Formula  Symmetry  expt.  Method  Result
Mn3SeS2  Cmc21  -  r2SCAN  spin polarisation of the current along its most favourable direction 0.0 %; max. AM spin splitting 0.00 eV; average altermagnetic spin splitting 0.000 eV; E(lowest non-altermagnetic order) − E(lowest altermagnetic order) -7.2 meV per magnetic atom
Ag5Pb2O6  C2/m  -  r2SCAN  formation energy per atom -0.47 eV per atom
CsPbTaO4  Cm  -  r2SCAN  volumetric mass density 7.65 g/cm^3; decomposition energy (negative if stable) 69 meV atom⁻¹; cohesive energy per atom 5.59 eV per atom
NaMnCl4  P2_1/c  -  r2SCAN+U  volumetric mass density 2.55 g/cm^3; decomposition energy (negative if stable) 17 meV atom⁻¹
Ni3(SeO3)3·H2O  P-1  volume 12.18 Å³/atom (diffraction)  r2SCAN+U  mean atomic volume 12.3 Å³ per atom
BeB2  R3m  -  PBE  mean atomic volume 7.6 Å³ per atom
Tl2Sr2SnS4  P-3m1  -  HSE06  calculated band gap Eg 1.98 eV
NaAgF4  C2/m  -  AFQMC on cohesion (against r2SCAN)  AFQMC correction to the cohesive energy -0.17 eV per atom